- SnSSe in P-3m1, +1% biaxial strain in the (0001) plane: PET-MAD-S 1.6+D3(BJ) (machine-learned potential) atomic volume 24.7 A^3/atom
- Zn2AsBr in R3m, +0.75% uniaxial strain parallel to [11-20]: LDA atomic volume 23.6 A^3/atom
- AlB3P4 in Imm2: PBE+D3(BJ) atomic volume 16.8 A^3/atom
- Nb3WO8 in Cmmm: PBEsol atomic volume 11.5 A^3/atom
- Ir6TiSi2 in P-6, external pressure of 9 GPa: PET-OMat-S (machine-learned potential) atomic volume 14.1 A^3/atom
- CsCl-type AlIr: r2SCAN atomic volume 13.4 A^3/atom
- Cs3Mn2O4 in Fddd: PBE+U atomic volume 20.7 A^3/atom [experimental value: Cs3Mn2O4 (P21/c): volume = 21.61 Å³/atom (298 K, diffraction)]
- bcc Ag: CHGNet 0.3.0 (machine-learned potential) atomic volume 18.0 A^3/atom [experimental value: Ag (Fm-3m): volume = 17.05 Å³/atom (293 K, diffraction)]